Computed values

When the lithium cadmium zinc phosphide Li4Cd3ZnP4 (I-42m) is calculated with DFT-r2SCAN, the volumetric mass density is 4.27 g/cm3, the formation energy ΔE_cp relative to the most competing phases is 5 meV per atom and the crystal binding energy relative to isolated atoms is 2.63 eV atom⁻¹. We ran r2SCAN, for the best-conducting or the mean polarisation on the strontium copper arsenide SrCu4As2 (R-3m) (remark: above a zero of ε1 at 0.77 eV that is too damped to count) and found that its lowest plasmon energy ħω_p (highest-conductivity or averaged polarization) is 14.39 eV. When KAlMo2O8 (potassium aluminium molybdate) (R-3) is calculated with DFT-r2SCAN, the frequency of the highest optical mode at q = 0 neglecting LO–TO splitting is 960 cm^-1, the position of the strongest Raman peak between 120 and 400 cm⁻¹ is 397 cm^-1, the Raman scattering efficiency of the strongest peak in the 120–400 cm⁻¹ range is 117.6 10⁻⁹ per cm and steradian, the total Raman efficiency S_tot in the 120–400 cm⁻¹ window without LO lines is 305.7 10⁻⁹ per cm and steradian and the fraction of the full spectrum's integrated Raman intensity due to the strongest line from 120 to 400 cm⁻¹ is 19 %. As measured, KAlMo2O8 (P-3m1) has a highest zone-centre phonon of 1003 cm⁻¹ (powder, 295 K, Raman spectroscopy). We ran phonons alone in PBEsol, at 300 K on ZrBe5 intermetallic (P6/mmm) and found that its electron MFP at 300 K is 9.4 nm. We ran a calculation of effective masses (r2SCAN on HSE06's structure, without spin-orbit coupling) on scheelite hafnium germanate and found that its m_h* along the lightest direction is 2.27 mₑ, its m_h* along the heaviest direction is 29.33 mₑ, its VB1–VB2 splitting at the VBM is 0.00 eV, its smallest vertical gap to the next band up among states near the conduction band edge is 0.61 eV and its minimum splitting between the top two valence bands near the VBM is 0.00 eV. We ran DFT-r2SCAN on LiNbO3-type lithium metatantalate and found that its enthalpy of formation is -2.95 eV atom⁻¹. Experimentally, it has a formation enthalpy of -1419.2 kJ/mol (hexagonal, 298 K). When Sn2OClF (Cmme) is calculated with r2SCAN+rVV10, the volumetric mass density is 5.38 g/cm3 and the crystal binding energy relative to isolated atoms is 4.06 eV atom⁻¹. When InHfCl4F (C2/m) is calculated with r2SCAN+rVV10, the V/N is 24.9 Å3/atom. We ran DFT-HSE06 on RbClF2 (P4/mmm) and found that its theoretical VBM–CBM gap is 4.50 eV. When the strontium tin sulfide SrSnS2 (Pm) is calculated with DFT-HSE06, the theoretical minimum direct band gap is 0.97 eV. We ran DFT-HSE06 on LiCu2VS4 (P-42m) and found that its theoretical minimum direct band gap is 2.11 eV. When the potassium thallium bismuth sulfide KTlBi2S4 (Imma) is calculated with r2SCAN+rVV10, the V/N is 26.5 Å3/atom. We ran DFT-r2SCAN on LiScSe2 (P-3m1) and found that its volumetric mass density is 3.85 g/cm3, its crystal binding energy relative to isolated atoms is 4.41 eV atom⁻¹ and its N(E_F) is 0.206 per eV per atom. We ran DFT-r2SCAN on Na2UO4 (sodium monouranate) (Cmmm) (remark: without LO-TO splitting) and found that its top zone-centre optical mode is 690 cm^-1. When the barium calcium oxide BaCa6O7 (Immm) is calculated with DFT-HSE06, the V/N is 14.9 Å3/atom. We ran DFT-PBEsol on LiPt intermetallic (P6_3/mmc) and found that its electron-phonon resistivity at 300 K is 4.4 uOhm cm. When KLaPdO3 (C2/m) is calculated with DFT-r2SCAN, the enthalpy of formation is -2.18 eV atom⁻¹. We ran DFT-r2SCAN on Cs2(NH2)F (Cm) and found that its enthalpy of formation is -1.20 eV atom⁻¹. When the magnesium chromium molybdenum oxide MgCrMoO4 (P-4m2) is calculated with r2SCAN+U (remark: the magnetic order is undecided), the maximum local moment m_max is 2.44 μB, the J_s is 0.00 T and the energetic preference for ferromagnetism over the lowest-lying alternative ordering is -142 meV per magnetic atom. We ran DFT-r2SCAN on Tm2Cd6Zn intermetallic (P6/mmm) (remark: 4f moments left out) and found that its magnetization M is 0.00 Bohr magnetons per atom. We ran DFT-r2SCAN on TiO2 (titania) (Pmmn) and found that its ε_inf is 5.52. Experiment gives TiO2 (rutile, P42/mnm) an electronic permittivity of 7.3 (square of refractive index). We ran r2SCAN+D4 on NbOI2 (niobium oxydiiodide) (C2) and found that its magnetization M is 0.00 Bohr magnetons per atom. We ran r2SCAN+rVV10 on the lithium zinc silicide Li9Zn2Si4 (R3m) and found that its magnetization M is 0.00 Bohr magnetons per atom. We ran DFT-r2SCAN on inverse spinel dizinc stannate (P4_122) and found that its enthalpy of formation is -1.73 eV atom⁻¹.